First-principles data

NpAlGa (space group P6/mmm, hexagonal), P6/mmm ordered phase, 20% dissimilar pairs by DFT (LDA) (remark: doubtful) -> volume 17.2 A^3/atom
AgGaS2 (space group P3m1, trigonal), -1.5% [11-20] uniaxial strain by DFT-PBEsol -> volume 18.2 A^3/atom; vs experimental value: unstrained AgGaS2 (I-42d): volume 21.30 Å³/atom (diffraction)
ordered TiPtSe3.5Te0.5 (space group P3m1, trigonal) by rev-vdW-DF2 -> volume 22.3 A^3/atom
MoPt3 (space group P63/mmc, hexagonal) by DFT-r2SCAN -> volume 15.2 A^3/atom
Ag2HgSiS4 (space group Pmn21, orthorhombic) by MACE-MPA-0 (machine-learned potential) -> volume 23.2 A^3/atom
GaInO3 (space group P2/m, monoclinic) by DFT-r2SCAN -> volume 16.8 A^3/atom; vs experimental value: GaInO3 (P63/mmc): volume 11.42 Å³/atom (diffraction)
CsCdZn3As3 (space group Pmm2, orthorhombic) by DFT-PBEsol -> volume 23.7 A^3/atom
LaRhH6 (space group R-3m) by DFT-PBEsol -> volume 8.8 A^3/atom